First-principles data

Compound & Symmetry & System & Functional & Remark & Result & expt. \\
\hline
monoclinic ordered In$_{0.75}$Al$_{0.25}$As & Cm & ε$_{biax}$ = -1.5% in the (001) plane, all other strains zero & PBEsol & - & ⟨d$_{NN}$⟩ 2.517 Å; shortest In nearest-neighbour distance 2.580 Å; longest In–neighbour distance in the first coordination sphere 2.634 Å & - \\
orthorhombic Pr$_2$Fe$_2$Pt$_6$P & Amm2 & - & PBE & - & mean atomic volume 18.1 A^3/atom & - \\
orthorhombic ZrTaSi$_2$ & Amm2 & - & PET-OMAD-S (machine-learned potential) & - & mean atomic volume 16.5 A^3/atom & - \\
tetragonal Mg$_2$GeZnO$_4$ & P4mm & - & PBE & - & orientationally averaged effective hole mass (harmonic average) 1.508 m_0 & - \\
trigonal PtCu$_5$ & P-3m1 & - & EAM (force field) & without LO-TO splitting & maximum zone-center phonon frequency (no LO-TO splitting) 272 cm⁻¹ & - \\
cubic ordered PbTe$_{0.25}$Se$_{0.75}$ & Pm-3m & ε_[111] = -2.4%, uniaxial & GFN1-xTB (tight binding) & - & ΔE vs. the undeformed cell 2.322 meV/atom; axial stress under uniaxial loading (tensile positive) -1.099 GPa & - \\
rhombohedral NiRuAl$_5$ & R3m & - & PBEsol & - & E$_{form}$ -0.23 eV per atom & - \\
GeSb2Te4 & R3m & -1.5% biaxial strain in the (0001) plane & rev-vdW-DF2 & - & mean atomic volume 30.8 A^3/atom & - \\
orthorhombic MgCo$_2$O$_3$ & Cmc2$_1$ & - & rigid-ion Morse (force field) & - & modulus of rigidity (Hill average) 32.27 GPa; VRH-averaged elastic modulus E 88.69 GPa; polycrystalline Poisson's ratio ν (Hill average) 0.374; longitudinal wave velocity of the polycrystalline aggregate 6.049 km s⁻¹; transverse elastic wave velocity in the polycrystal 2.713 km s⁻¹; Θ$_D$ (elastic) 397.9 K & - \\
ZrGeO4 & I-4m2 & +4.5% biaxial strain in the (110) plane & PBEsol+D3(BJ)-ATM & - & calculated VBM–CBM gap 2.64 eV & - \\
orthorhombic BaZrO$_3$ & Cmmm & at the lattice parameters of PbZrO$_3$ & PBEsol & - & modulus of rigidity (Hill average) 100.5 GPa; VRH-averaged elastic modulus E 252.0 GPa; polycrystalline Poisson's ratio ν (Hill average) 0.254; longitudinal wave velocity of the polycrystalline aggregate 6.925 km s⁻¹; transverse elastic wave velocity in the polycrystal 3.978 km s⁻¹ & unstrained BaZrO3 (Pm-3m): shear modulus = 103 GPa, Young's modulus = 243 GPa, Poisson's ratio = 0.237 (polycrystal, 96% dense, 298 K) \\
orthorhombic Si$_2$GeO$_6$ & C222 & +2.25% equibiaxial strain in (001) & PBEsol & - & mean atomic volume 14.9 A^3/atom & - \\
tetragonal Cr$_3$MnGaIn & P4mm & - & r2SCAN & - & E$_{form}$ 0.30 eV per atom & - \\
trigonal Ga$_2$AlPAs$_2$ & P3m1 & ε$_{biax}$ = +1.5% in the (11-20) plane, all other strains zero & LDA & - & electron effective mass 0.06 m_0 & - \\
orthorhombic SnHfSi$_2$O$_8$ & Pmmm & - & PBEsol & - & mean atomic volume 10.1 A^3/atom & - \\
Cu3TaAs2I2 & Cmm2 & at 6 GPa & r2SCAN & - & mean atomic volume 22.0 A^3/atom & - \\
cubic ScNiSb & F-43m & at the lattice parameters of LuNiSb & PBEsol & - & ⟨d$_{NN}$⟩ 2.678 Å; average distance from the Sc site to its 4 nearest neighbors 2.678 Å & - \\
Y3Mn8B6 & Fmmm & - & PBE & - & mean atomic volume 12.1 A^3/atom & - \\
tetradymite-type Sb$_2$SeTe$_2$ & R-3m & ε_[0001] = +3.6%, uniaxial & LDA & - & lowest ω$_{opt}$(Γ) (< 0 if imaginary) 47.92 cm⁻¹ & - \\
rhombohedral YGa$_3$O$_6$ & R3 & ε$_{biax}$ = -3% in the (0001) plane, all other strains zero & PBE & doubtful & orientationally averaged effective hole mass (harmonic average) 3.270 m_0; ΔE vs. the undeformed cell 29.69 meV/atom & - \\
α-Co$_2$Si & - & spins antiparallel between neighbouring (010) planes & PBE & - & density of states within about 0.4 eV of the Fermi energy 1.038 states/eV per atom; highest spin magnetic moment among all atomic sites 0.000 Bohr magnetons; total energy with respect to the ferromagnetically initialised solution 5.46 meV per Co atom & - \\
trigonal Tb$_2$Gd$_2$Ni$_3$ & P-3 & - & PBE+U & - & E$_{form}$ -0.29 eV per atom & - \\
trigonal BaSb$_2$O$_6$ & P-31m & - & PBEsol & - & static k value 9.6 & - \\
trigonal ordered AlAs$_{0.5}$Sb$_{0.5}$ & P3m1 & at the lattice parameters of Ga$_2$AsSb & PBEsol & - & modulus of rigidity (Hill average) 33.18 GPa; VRH-averaged elastic modulus E 84.93 GPa; second-order elastic constant C$_{11}$ 113.8 GPa; second-order elastic constant C$_{12}$ 41.22 GPa; second-order elastic constant C$_{13}$ 36.14 GPa & - \\